Simulation summary

Q: What does PET-MAD-S 1.6+D3(BJ) (machine-learned potential) give for AlTaO4 [C2/m] (+0.75% biaxial strain in the (001) plane)?
A: The volume is 11.8 Å³/atom.
Experiment gives unstrained AlTaO4 (C2/m) a volume of 11.73 Å³/atom (diffraction).

Task: estimate the DFT-LDA result for rhombohedral GeSbScTe₄ [R3m, #160].
Answer: volume 28.6 Å³/atom

Task: estimate the MACE-MPA-0 (machine-learned potential) result for ZrP2 [Pnma] (-0.5% uniaxial strain along [010]).
Answer: volume 16.2 Å³/atom
As measured, unstrained ZrP2 (Pnma) has a volume of 16.69 Å³/atom (diffraction).

Q: What does GGA-PBE give for monoclinic C₇Ge₃Si₂ [Cm, #8] (under biaxial strain of +2.4% in the (100) plane)?
A: The volume is 11.7 Å³/atom.

Task: estimate the GGA-PBE result for gray As [R-3m].
Answer: volume 22.5 Å³/atom
As measured, it has a volume of 21.30 Å³/atom (4 K, diffraction).

Task: estimate the PET-OMat-S (machine-learned potential) result for GeBiSbTe4 [I-4m2] (at 1 GPa).
Answer: volume 32.4 Å³/atom

Q: What does CHGNet 0.3.0 (machine-learned potential) give for Hg3SeTe2 [P-3m1] (at 1 GPa)?
A: The volume is 27.2 Å³/atom.

Q: What does SevenNet-l3i5 (machine-learned potential) give for tetragonal Fe₂LuSi₂ [I4/mmm, #139]?
A: The volume is 14.5 Å³/atom.

Task: estimate the GGA-PBE result for YAlO3 [Imma] (at 2 GPa).
Answer: volume 10.3 Å³/atom
In the lab, YAlO3 (P63/mmc) at ambient pressure shows a volume of 12.34 Å³/atom (diffraction).

Task: estimate the GGA-PBE result for orthorhombic BaCaO₆Ti₂ [Imm2, #44].
Answer: volume 12.7 Å³/atom

Q: What does PET-OMAD-S (machine-learned potential) give for pyrite-type O₂Ti (under 8 GPa pressure)?
A: The volume is 9.2 Å³/atom.
Measurements on O2Ti (P42/mnm) at ambient pressure find a volume of 10.40 Å³/atom (diffraction).

Q: What does MACE-MPA-0 (machine-learned potential) give for trigonal B₈MoW₃ [P3m1, #156] (uniaxial strain ε = +0.8% along [0001])?
A: The volume is 9.3 Å³/atom.

Task: estimate the GGA-PBE result for NaTi2O3 [P-3m1] (-3.6% uniaxial strain along [11-20]).
Answer: volume 10.4 Å³/atom

Task: estimate the CHGNet 0.3.0 (machine-learned potential) result for rhombohedral Al₃As₆Ga₄P [R3m, #160] (under 6 GPa pressure).
Answer: volume 21.3 Å³/atom

Q: What does rSCAN give for rhombohedral Sb?
A: The volume is 31.8 Å³/atom.
As measured, Sb (R-3m) has a volume of 29.96 Å³/atom (4 K, diffraction).

Q: What does GGA-PBE give for HfTa2NbO8 [Imm2] (+1.6% biaxial strain in the (100) plane)?
A: The volume is 12.5 Å³/atom.